First-principles data

At the rVV10 level, ordered W0.5Mo0.5S0.5Te1.5 (space group #156) (uniaxial strain ∥ [1-100]: -1.2%) shows a frequency of the lowest Γ-point optical mode (negative values denote imaginary frequencies) of 23.17 cm⁻¹.
According to r²SCAN, OsVSr4O8 (space group #65) has a maximum spin magnetic moment on a single atom of 1.170 μB.
At the LDA level, NbTi2HfN4 (space group #25) shows a mean density of states in a window of roughly ±0.2 eV centred on E_F of 0.399 states/eV per atom.
At the r²SCAN level, W2F5 (space group C2/c) (on the lattice of Cr2F5) (remark: doubtful: a missing or small moment may come from starting with too little spin, or none) shows a mean density of states in a window of roughly ±0.4 eV centred on E_F of 0.827 states/eV per atom.
According to GW (G₀W₀@PBEsol), alpha-Li3Sb has a computed band-gap energy of 1.11 eV. As measured, it has a band gap of 1.0 eV (hexagonal, n-type photocathode).
According to PBE, SnGe3Si8 (space group #156) (uniaxial strain ∥ [0001]: +1%) has a volume of 22.5 Å³/atom.
According to rev-vdW-DF2, ordered Sn0.25Ge0.75Se0.5Te0.5 (space group #6) ((001) plane strained biaxially by -1%) has a computed band-gap energy of 0.00 eV.
According to r²SCAN, NiCo3RuSi10 (space group #8) (uniaxial strain ∥ [010]: -2%) has a maximum first-shell Ru–neighbour separation r_max of 2.444 angstrom and an average transverse strain of 0.727 %.
At the PBE level, La4Se3S2O2 (space group #38) shows a formation enthalpy of -2.14 eV/atom.
According to MACE-MPA-0 (machine-learned potential), InSc2N3 (space group #164) has a volume of 12.0 Å³/atom.
According to CHGNet 0.3.0 (machine-learned potential), NaCl-type YAs has a polycrystalline longitudinal elastic wave velocity v_l of 3.944 km/s, a polycrystalline shear wave velocity of 1.621 km/s and an elastic Debye temperature θ_D of 187.4 K.
At the GFN1-xTB (tight binding) level, ordered Ga0.25Al0.75As (space group #164) ((11-20) plane strained biaxially by -2.4%) (remark: doubtful: it relaxed to a cell whose proportions differ from the given one's by over 8%) shows a volume of 17.2 Å³/atom.
According to PBEsol, VWNb2O8 (space group #47) has a formation enthalpy of -2.42 eV/atom.
At the PBEsol0 level, wurtzite CuI (uniaxial strain ∥ [0001]: +1%) shows a computed minimum direct energy gap of 2.432 eV. Experimentally, unstrained CuI (γ, F-43m) has a band gap of 3.1 eV (direct).
At the SevenNet-0 (machine-learned potential) level, InPtK (space group #216) shows a compression modulus of 40 GPa.
According to WC, ordered Mg0.5Cd0.5 (space group #156) ((0001) plane strained biaxially by +3%) (remark: doubtful: the k-mesh, or the interpolation on it, may be too coarse) has a mean density of states in a window of roughly ±0.2 eV centred on E_F of 0.413 states/eV per atom.
At the PBE level, Sc2GaN3 (space group #139) shows a formation enthalpy of -1.22 eV/atom.
At the PBEsol level, a sheet of TiSe2 (+3% biaxial strain in its plane) shows an average nearest-neighbor distance of 2.551 angstrom, a distance between the outermost atomic planes of 3.015 angstrom, a shortest center-to-vertex distance in the Se coordination polyhedron of 2.551 angstrom and a maximum first-shell Se–neighbour separation r_max of 2.551 angstrom.
At the LDA level, Sb2Te3 (space group #166) (at 8 gigapascals) shows a computed band-gap energy of 0.00 eV. Experiment gives Sb2Te3 (R-3m) at ambient pressure a band gap of 0.28 eV.
At the PET-MAD-S 1.6 (machine-learned potential) level, TaTiSi2 (space group #25) (remark: without LO-TO splitting) shows a highest-frequency Γ mode without LO–TO splitting of 436 cm⁻¹.
At the PBE level, Al2NP (space group #160) shows a formation enthalpy of -0.67 eV/atom.
According to PBE, Sc5Al2N7 (space group C2/m) (-0.5% biaxial strain in the (001) plane) has a computed band-gap energy of 0.33 eV.
According to B3LYP+D3(BJ), Mg2SnGeO6 (space group R3) has a computed band-gap energy of 4.97 eV.
At the WC level, NiRu (space group P4/mmm) (on the lattice of NiFe) shows a magnetization M of 0.00 Bohr magnetons per atom.
At the PBE level, 2H-SiC (space group P63mc) (started as wurtzite) shows a single-crystal elastic constant C33 of 532.6 GPa, a single-crystal elastic constant C44 of 151.4 GPa, a total energy with respect to the P63mc structure of 3.49 meV atom⁻¹, a ν (Hill average) of 0.165, a calculated Vickers hardness (empirical relation) of 27.89 GPa and a polycrystalline longitudinal elastic wave velocity v_l of 12.04 km/s. Measurements on SiC (6H, P63mc) find a Vickers hardness of 25 GPa (approximate value, substrate in annealed joint). Measurements on SiC (phase not stated) find a longitudinal speed of sound of 13.06 km/s. Measurements on SiC (α, wurtzite, P63mc) find a Poisson's ratio of 0.16.
At the HSEsol level, ordered SnS0.5Te0.5 (space group #123) (at the lattice parameters of Ge2STe) shows a computed band-gap energy of 0.00 eV.
According to PBE, AgPd6AuSn4 (space group C2/m) has a computed band-gap energy of 0.00 eV.
According to vdW-DF-cx, B1 HfC (+2.25% [001]/[110] shear strain) has a mean density of states in a window of roughly ±0.2 eV centred on E_F of 0.143 states/eV per atom, a ΔE vs. the undeformed cell of 3.390 meV atom⁻¹ and a shear stress component of 3.939 GPa.
According to MACE-MPA-0 (machine-learned potential), Mg2SiO4 (space group #164) (uniaxial strain ∥ [0001]: -1%) has a volume of 10.8 Å³/atom. When unstrained Mg2SiO4 (Pnma) is measured, the volume is 10.34 Å³/atom (296 K, diffraction).
At the PBE level, Hg2AgAu (space group #25) shows a density of states at the Fermi level of 0.333 states/eV per atom.
At the PBE level, Mn2LaSi2 (space group #139) shows a mean density of states in a window of roughly ±0.2 eV centred on E_F of 0.616 states/eV per atom, a spin polarization P close to the Fermi level of -14.24 %, a maximum spin magnetic moment on a single atom of 1.936 μB, a directionally averaged bare plasma frequency of 3.257 eV, an in-plane Drude plasma frequency of 2.627 eV and an unscreened plasma frequency along c of 4.244 eV. Measurements on Mn2LaSi2 (I4/mmm) find an ordered moment of 2.4 μB (for Mn, roughly, the total moment in a canted structure, at 2 K, by neutron diffraction).
At the GLLB-SC level, GeO2 (space group #136) (at the lattice parameters of TiO2) shows a computed band-gap energy of 2.29 eV. When unstrained GeO2 (rutile, P42/mnm) is measured, the band gap is 4.68 eV (10 K, optical absorption).